- CsMgCl3 (space group R-3m): SevenNet-0 (machine-learned potential) B0 20 GPa
- LiNiVO4 (space group Cmcm): PBE unit-cell edge length a 5.628 angstrom, unit-cell parameter b 8.555 angstrom, cell parameter along the c axis 6.205 angstrom, mass density 4.014 g/cm³, mean distance to the closest neighbouring atom 1.799 angstrom, minimum distance from V to its nearest neighbors 1.698 angstrom [expt.: LiNiVO4 (spinel, Fd-3m): density 4.328 g/cm³ (X-ray density)]
- PbTe (space group Fm-3m), 4 GPa: WC calculated band gap Eg 0.58 eV [expt.: PbTe (rock salt, Fm-3m) at ambient pressure: band gap 0.32 eV (300 K)]
- PtNi3SnSi (space group P3m1): PBEsol mass density 10.70 g/cm³, mean distance to the closest neighbouring atom 2.418 angstrom, unit-cell edge length a 4.086 angstrom, cell parameter along the c axis 11.12 angstrom, average distance from the Sn site to the atoms in its nearest-neighbour shell 2.621 angstrom
- CuCl2 (space group Pnnm): rev-vdW-DF2 atomic volume 22.6 Å³ per atom [expt.: CuCl2 (C2/m): volume 21.92 Å³/atom (diffraction)]
- ZrSSe, ultrathin sheet: PBEsol calculated band gap Eg 0.57 eV
- SrMgS2 (space group R-3m): PBE (remark: without LO-TO splitting) top zone-centre optical mode 271 cm^-1
- Al2PCl (space group Pmn21): MACE-MPA-0 (machine-learned potential) wavenumber of the lowest-lying optical phonon at the Brillouin zone centre (negative if imaginary) 43.05 cm^-1
- ordered Hg0.2Zn0.8S (space group I-4m2): r²SCAN calculated band gap Eg 1.51 eV
- ordered Sn0.25Ge0.25Si0.5O2 (space group P1), +1.2% isotropic strain within the (001) plane: r²SCAN calculated band gap Eg 3.81 eV
- Cu (space group Fm-3m): LDA atomic volume 10.9 Å³ per atom [expt.: volume 11.81 Å³/atom (diffraction)]
- ordered In0.5Ga0.5As (space group P3m1), +0.8% isotropic strain within the (0001) plane: PBE0 calculated band gap Eg 0.37 eV [expt.: unstrained In0.5Ga0.5As (alloy, F-43m): band gap 0.75 eV]